First-principles data

## Ge₉Si (I-4m2), +2.4% biaxial strain in the (001) plane, other dimensions held
HSE06 results
computed Eg^dir: 0.447 eV

## ScSi₂TaO₈ (I-4m2), +1.5% biaxial strain in the (110) plane
r2SCANh results
computed Eg^dir: 5.272 eV

## zinc-blende ZnS (F-43m), +1% biaxial strain in the (111) plane
HSE06@PBE results
computed Eg^dir: 3.276 eV
experiment: unstrained ZnS (zincblende, F-43m): band gap = 3.54 eV (300 K, direct)

## Sc₂SnHfO₆ (R-3), at 3 GPa
HSE06 results
computed Eg^dir: 3.571 eV

## InAl₃N₄ (P3m1)
PBE+D4 results
computed Eg^dir: 1.447 eV

## GaAl3As4 (Amm2), +3% uniaxial strain along [100]
HSE06@PBE results
computed Eg^dir: 1.612 eV
experiment: unstrained Ga0.25Al0.75As (alloy, F-43m): smallest direct gap = 2.42 eV (300 K, Schottky barrier photoresponse)

## 1T-SnSe2 (P-3m1), -3% uniaxial strain along [1-100]
PBE results
computed Eg^dir: 1.074 eV
experiment: unstrained SnSe2 (CdI2 type, P-3m1): smallest direct gap = 1.97 eV (single crystal, 77 K, allowed direct transitions, optical absorption edge)

## BaSrTi₂O₆ (I4mm)
LDA results
remark: doubtful
computed Eg^dir: 1.778 eV
experiment: BaSrTi2O6 (alloy, Pm-3m): smallest direct gap = 3.96 eV (film, optical transmittance)

## Cd₂SeTe (R3m), +2.4% biaxial strain in the (0001) plane
RPBE+SOC results
remark: doubtful: the gap is so narrow that the bands may be crossed or inverted
computed Eg^dir: 0.134 eV

## cubic perovskite PbTiO₃, at 8 GPa
r²SCAN results
computed Eg^dir: 1.911 eV

## β-K₂Hg₃Sn₂S₈
PBE0@PBE results
computed Eg^dir: 3.564 eV

## wurtzite InP (P63mc)
HSE06+D3(BJ) results
computed Eg^dir: 1.318 eV
experiment: InP (P63mc): band gap = 1.42 eV (nanostructure, 300 K, photoluminescence)

## HT-clinoenstatite MgSiO₃
HSE06@PBE results
computed Eg^dir: 6.555 eV
experiment: MgSiO3 (enstatite, Pbca): band gap = 8.8 eV (300 K, normal-incidence specular reflectance)

## wurtzite SiGe (P6₃mc), +2.4% biaxial strain in the (11-20) plane
PBEsol results
remark: doubtful: the gap is so narrow that the bands may be crossed or inverted
computed Eg^dir: 0.261 eV

## TaVO₅ (Pm)
r2SCAN0 results
computed Eg^dir: 3.450 eV

## GaAlInP3 (P3m1)
PBE results
computed Eg^dir: 1.141 eV

## BN (P-6m2)
PBE0@PBE results
computed Eg^dir: 6.553 eV
experiment: BN (hexagonal (layered), P63/mmc): smallest direct gap = 6.42 eV (film, 300 K, photocurrent excitation spectroscopy)

## BaCaTi₂O₆ (I-42m), on the lattice of SrCaTi2O6
PBE0 results
computed Eg^dir: 4.398 eV

## ZnAl₂S₄, nanosheet
SCAN results
computed Eg^dir: 2.171 eV

## GeSi5N8 (Pm), +3% uniaxial strain along [010], other dimensions held
GFN1-xTB (tight binding) results
computed Eg^dir: 3.890 eV

## Ga₆AlP₂As₅ (Cm), -0.5% uniaxial strain along [100]
PBE results
computed Eg^dir: 0.736 eV

## InGaAl₂O₆ (R3), +3% uniaxial strain along [1-100]
HSE06@PBE results
computed Eg^dir: 4.578 eV

## AlAs, on the lattice of AlP
GW (G₀W₀@PBE) results
computed Eg^dir: 3.539 eV
experiment: unstrained AlAs (F-43m): smallest direct gap = 3.0 eV (298 K)

## trigonal Se
HSE06@PBE results
computed Eg^dir: 1.927 eV
experiment: smallest direct gap = 1.95 eV (at an unstated temperature)